PET-OMat-S (machine-learned potential) gives Na3PS4 (P-421c) a mean atomic volume of 21.9 Å³ per atom. In experiments on it, the volume is 21.44 Å³/atom (300 K, diffraction).
DFT-r2SCAN gives TiNiSi2 (P4/mmm, no. 123) a mean atomic volume of 12.5 Å³ per atom.
DFT-PBEsol gives Nb3S4 (P63/m) a mean atomic volume of 18.8 Å³ per atom.
PET-MAD-S 1.6 (machine-learned potential) predicts that NbAl5 (P6322) has a mean atomic volume of 16.0 Å³ per atom.
vdW-DF-cx gives ordered KTa0.5Nb0.5O3 (P4/mmm, no. 123) (at 4 GPa) a mean atomic volume of 12.5 Å³ per atom.
MACE-MPA-0 (machine-learned potential) gives La2NiSnO6 (P2_1/c, no. 14) (+1.5% biaxial strain in the (001) plane) a mean atomic volume of 13.5 Å³ per atom.
SevenNet-0+D3(BJ) (machine-learned potential) predicts that MgZn6O7 (R3m, no. 160) has a mean atomic volume of 12.1 Å³ per atom.
DFT-r2SCAN predicts that Co2Ni3Si10 (Immm, no. 71) has a mean atomic volume of 12.7 Å³ per atom.
PET-MAD-S 1.6 (machine-learned potential) predicts that CuInAl (Fmmm, no. 69) has a mean atomic volume of 16.9 Å³ per atom.
DFT-PBE predicts that CuPt-ordered GaP0.5As0.5 has a mean atomic volume of 22.2 Å³ per atom.
LAK predicts that CoTi (Pm-3m, no. 221) has a mean atomic volume of 14.1 Å³ per atom.
DFT-PBEsol gives ordered Hf0.5Ti0.5Ge (Pmma, no. 51) a mean atomic volume of 16.9 Å³ per atom.
DFT-r2SCAN gives K2TeBrF6 (Fm-3m, no. 225) a mean atomic volume of 23.6 Å³ per atom.
RPBE predicts that CuAu-ordered In0.5Ga0.5Sb has a mean atomic volume of 34.1 Å³ per atom.
r2SCAN+D3(BJ) gives CuGaW2O8 (P2, no. 3) a mean atomic volume of 10.6 Å³ per atom.
rev-vdW-DF2 gives WBiI (P-6m2, no. 187) a mean atomic volume of 25.5 Å³ per atom.
MACE-MPA-0 (machine-learned potential) predicts that Mn2PAs (Pmn21) (-3% biaxial strain in the (001) plane) has a mean atomic volume of 12.4 Å³ per atom.
DFT-r2SCAN gives cubic strontium titanate a mean atomic volume of 12.0 Å³ per atom. When SrTiO3 (Pm-3m) is measured, the volume is 11.91 Å³/atom (diffraction).
r2SCAN+D3(BJ) predicts that SrMg2Bi2 (P-3m1) has a mean atomic volume of 31.6 Å³ per atom.
rev-vdW-DF2 gives GeBiSbS4 (R3m, no. 160) (-1% biaxial strain in the (0001) plane) a mean atomic volume of 23.6 Å³ per atom.
DFT-PBEsol gives ordered In0.2Ga0.8P0.2Sb0.8 (R3m, no. 160) (+3% biaxial strain in the (10-10) plane) a mean atomic volume of 29.1 Å³ per atom.
PET-MAD-S 1.6 (machine-learned potential) predicts that GaAl2BAs4 (P3m1, no. 156) has a mean atomic volume of 20.6 Å³ per atom.
DFT (LDA) predicts that HgZnTe2 (P3m1) has a mean atomic volume of 30.5 Å³ per atom.
DFT (LDA) gives B-tantalum pentoxide a mean atomic volume of 11.5 Å³ per atom. In experiments on Ta2O5 (Pmmm), the volume is 12.73 Å³/atom (diffraction).
MACE-MPA-0 (machine-learned potential) gives LuNi2B2C (lutetium nickel borocarbide) (I4/mmm, no. 139) (at 6 GPa) a mean atomic volume of 10.2 Å³ per atom.
MACE-MPA-0 (machine-learned potential) predicts that Ru6Rh7Co (P3m1, no. 156) (+2% biaxial strain in the (0001) plane) has a mean atomic volume of 14.1 Å³ per atom.
DFT-PBE predicts that Pb3NP (Pm-3m, no. 221) has a mean atomic volume of 25.1 Å³ per atom.
DFT-PBEsol gives ordered Hf0.5Zr0.5O2 (Pmmn, no. 59) (at 8 GPa) a mean atomic volume of 10.5 Å³ per atom.
DFT-PBEsol gives In3PAsSb (Cm, no. 8) a mean atomic volume of 29.0 Å³ per atom.
DFT-PBEsol predicts that La2ScAlO6 (P4/mmm) has a mean atomic volume of 11.9 Å³ per atom.
PET-OMat-S (machine-learned potential) predicts that In3NTe3 (P-62m, no. 189) has a mean atomic volume of 27.4 Å³ per atom.
DFT-PBEsol predicts that ordered Al0.5Sc0.25In0.25N (P2/m, no. 10) (+0.8% uniaxial strain along [001]) has a mean atomic volume of 10.1 Å³ per atom.